Calculated properties

LiV$_3$O$_8$ [P2$_1$/m] was studied in PET-MAD, harmonic, on a structure that the potential relaxed and DFT didn't (remark: without LO-TO splitting), where its highest zone-center phonon frequency equals 1023 cm-1. Within rVV10, wittichenite BiCu$_3$S$_3$ (remark: without LO-TO splitting) is found to have a highest zone-center phonon frequency of 329 cm-1. In experiments on BiCu3S3 (P212121), the highest zone-centre phonon is 331 cm⁻¹ (film, Raman). Within DFT-PBE, chalcopyrite ZnSnP$_2$ [I$\bar{4}$2d] (remark: without LO-TO splitting) is found to have a highest zone-center phonon frequency of 337 cm-1. Within rev-vdW-DF2, pyrophanite (MnTiO$_3$) (remark: without LO-TO splitting) is found to have a highest zone-center phonon frequency of 628 cm-1. As measured, MnTiO3 (R-3) has a highest zone-centre phonon of 684 cm⁻¹ (ilmenite, ceramic, 300 K, Raman spectroscopy). wurtzite AlN [P63mc] was studied in r2SCAN0 (remark: without LO-TO splitting), where its highest zone-center phonon frequency equals 766 cm-1. When AlN (F-43m) is measured, the highest zone-centre phonon is 646 cm⁻¹ (film, infrared spectroscopic ellipsometry). CsCl-type TlI [Pm-3m] was studied in r2SCAN+D3 (remark: without LO-TO splitting), where its highest zone-center phonon frequency equals 31 cm-1. As measured, TlI (Pm-3m) has a zone-centre TO phonon of 53 cm⁻¹ (CsCl type, infrared absorption). zinc-blende HgSe [F$\bar{4}$3m] was studied in DFT-HSE06 (remark: without LO-TO splitting), where its highest zone-center phonon frequency equals 119 cm-1. Experimentally, it has a highest zone-centre phonon of 133 cm⁻¹ (90 K, Raman scattering). cubic BN was studied in DFT-r2SCAN (remark: without LO-TO splitting), where its highest zone-center phonon frequency equals 1044 cm-1. Experimentally, it has a highest zone-centre phonon of 1056 cm⁻¹ (zinc blende (cubic), Raman scattering). Within optB88-vdW, V2GeC [P63/mmc] (remark: without LO-TO splitting) is found to have a highest zone-center phonon frequency of 664 cm-1. rutile-type MnF$_2$ was studied in PBE+U (remark: without LO-TO splitting), where its highest zone-center phonon frequency equals 443 cm-1. As measured, it has a highest zone-centre phonon of 476 cm⁻¹ (polarized Raman scattering at room temperature). Within optB86b-vdW, cubic Mg$_2$Si (remark: without LO-TO splitting) is found to have a highest zone-center phonon frequency of 277 cm-1. In experiments on it, the highest zone-centre phonon is 266.9 cm⁻¹ (300 K, infrared-active TO mode). Within revPBE, B1 LaS (remark: without LO-TO splitting) is found to have a highest zone-center phonon frequency of 244 cm-1. orthorhombic TbMnO$_3$ was studied in PBE+U (remark: without LO-TO splitting), where its highest zone-center phonon frequency equals 578 cm-1. When it is measured, the highest zone-centre phonon is 612.2 cm⁻¹ (powder, polarized micro-Raman at room temperature). zircon-type HoPO$_4$ was studied in r2SCANh (remark: without LO-TO splitting), where its highest zone-center phonon frequency equals 1080 cm-1. Experiment gives it a highest zone-centre phonon of 1057 cm⁻¹ (Raman). Within PBE+U, skutterudite CoAs$_3$ (remark: without LO-TO splitting) is found to have a highest zone-center phonon frequency of 311 cm-1. LiH [Fm-3m] was studied in vdW-DF-cx (remark: without LO-TO splitting), where its highest zone-center phonon frequency equals 599 cm-1. Measurements on LiH (Fm-3m) find a highest zone-centre phonon of 590.4 cm⁻¹ (zone-centre TO phonon). Within BLYP, rock-salt KI (remark: without LO-TO splitting) is found to have a highest zone-center phonon frequency of 78 cm-1. Experimentally, KI (Fm-3m) has a highest zone-centre phonon of 101 cm⁻¹ (film, far-infrared transmission). zircon-type YPO$_4$ was studied in rVV10 (remark: without LO-TO splitting), where its highest zone-center phonon frequency equals 990 cm-1. Experimentally, it has a highest zone-centre phonon of 1058 cm⁻¹ (Raman). cubic ZrO$_2$ [Fm$\bar{3}$m] was studied in optB88-vdW (remark: without LO-TO splitting), where its highest zone-center phonon frequency equals 561 cm-1. Experimentally, ZrO2 (monoclinic, P21/c) has a highest zone-centre phonon of 757 cm⁻¹ (highest Raman-active mode, Raman spectroscopy). chalcopyrite ZnGeP2 [I-42d] was studied in PBE0 (remark: without LO-TO splitting), where its highest zone-center phonon frequency equals 406 cm-1. In the lab, ZnGeP2 (I-42d) shows a highest zone-centre phonon of 399 cm⁻¹ (optical phonon spectroscopy). La$_2$Hf$_2$O$_7$ pyrochlore was studied in PBE+D3 (remark: without LO-TO splitting), where its highest zone-center phonon frequency equals 742 cm-1. As measured, it has a highest zone-centre phonon of 755 cm⁻¹ (pyrochlore, powder, highest Raman-active mode, F2g, Raman spectroscopy). Within HSE06+D3, Cr$_2$O$_3$ [R$\bar{3}$c] (remark: without LO-TO splitting) is found to have a highest zone-center phonon frequency of 718 cm-1. rock-salt EuS was studied in vdW-DF2 (remark: without LO-TO splitting), where its highest zone-center phonon frequency equals 176 cm-1. As measured, EuS (Fm-3m) has a zone-centre TO phonon of 178.4 cm⁻¹ (cubic, IR measurement). rock-salt CaSe was studied in DFT (LDA) (remark: without LO-TO splitting), where its highest zone-center phonon frequency equals 191 cm-1. In experiments on it, the highest zone-centre phonon is 168 cm⁻¹ (single crystal, infrared reflection). Within BEEF-vdW, AlSb [F$\bar{4}$3m] (remark: without LO-TO splitting) is found to have a highest zone-center phonon frequency of 303 cm-1. When it is measured, the highest zone-centre phonon is 319 cm⁻¹ (infrared reststrahlen reflectivity). Within PET-OMAD, harmonic, on a structure that the potential relaxed and DFT didn't, corundum-type Mg4Ta2O9 [P-3c1] (remark: without LO-TO splitting) is found to have a highest zone-center phonon frequency of 803 cm-1. Experiment gives it a highest zone-centre phonon of 823 cm⁻¹ (powder, 84 K, Raman scattering). Within HSEsol, rock-salt LiCl [Fm-3m] (remark: without LO-TO splitting) is found to have a highest zone-center phonon frequency of 204 cm-1. When LiCl (Fm-3m) is measured, the highest zone-centre phonon is 201 cm⁻¹ (film, far-infrared transmission). Within RPBE, scheelite-type BaWO$_4$ (remark: without LO-TO splitting) is found to have a highest zone-center phonon frequency of 894 cm-1. In the lab, BaWO4 (I41/a) shows a highest zone-centre phonon of 926 cm⁻¹ (scheelite, single crystal, 300 K, Raman scattering). CuFeS$_2$ [I$\bar{4}$2d] was studied in rev-vdW-DF2 (remark: without LO-TO splitting), where its highest zone-center phonon frequency equals 370 cm-1. Within DFT-PBEsol, K$_3$GdF$_6$ [P2$_1$/c] (remark: without LO-TO splitting) is found to have a highest zone-center phonon frequency of 453 cm-1. AgGaTe2 [I-42d] was studied in LAK (remark: without LO-TO splitting), where its highest zone-center phonon frequency equals 193 cm-1. ZrS$_3$ [P2$_1$/m] was studied in LAK (remark: without LO-TO splitting), where its highest zone-center phonon frequency equals 555 cm-1. As measured, it has a highest zone-centre phonon of 530 cm⁻¹ (298 K, Ag mode, Raman).